First-principles data

[PBE] CdCaAsI (P6̄m2): average volume per atom = 35.9 Å³ per atom
[PET-MAD-S 1.6 (machine-learned potential)] Ta2Al3C4 (P63/mmc), -1% uniaxial strain along [1-100]: average volume per atom = 11.1 Å³ per atom
[r2SCAN] PtHfSi₂ (Pmc2₁), (010) biaxial strain, ε = -2.4%: average volume per atom = 16.1 Å³ per atom
[SevenNet-0 (machine-learned potential)] HfLi₈O₆ (R3̄): average volume per atom = 9.1 Å³ per atom
[r2SCAN] HfPtSi (Pnma): average volume per atom = 16.0 Å³ per atom; vs measured: volume 15.91 Å³/atom (diffraction)
[PBE] AuGaSi (F-43m): average volume per atom = 19.1 Å³ per atom
[PET-OMAD-S (machine-learned potential)] B₂NP (R3m), (0001) biaxial strain, ε = +0.75%: average volume per atom = 8.8 Å³ per atom
[PBE] ordered Ta₀.₅Nb₀.₅ (P4/nmm), (001) biaxial strain, ε = -2%: average volume per atom = 17.9 Å³ per atom